Experiment gives FeNi3 (Pm-3m) a volume of 11.14 Å³/atom (diffraction). When FeNi3 in P4/mmm, no. 123 is calculated with DFT (r2SCAN), the volume is 10.8 Å³ per atom.
We ran DFT (r2SCAN) on Na3TiIr3S8 in R-3m, no. 166 and found that its volume is 19.0 Å³ per atom.
We ran DFT (r2SCAN) on WMn4Ir in F-43m and found that its volume is 12.7 Å³ per atom.
When TiRuF6 in R-3, no. 148 is calculated with r2SCAN+U, the volume is 13.0 Å³ per atom.
We ran r2SCAN+U+rVV10 on MgMn5I12 in C2/m, no. 12 and found that its volume is 34.0 Å³ per atom.
We ran r2SCAN+rVV10 on NaLiHg2Cl6 in R-3, no. 148 and found that its volume is 23.3 Å³ per atom.
When Cs3CeCu2Cl9 in P-3m1, no. 164 is calculated with r2SCAN+rVV10, the volume is 27.2 Å³ per atom.
We ran r2SCAN+rVV10 on Rb2ThSnTe4 in P2/m, no. 10 and found that its volume is 39.0 Å³ per atom.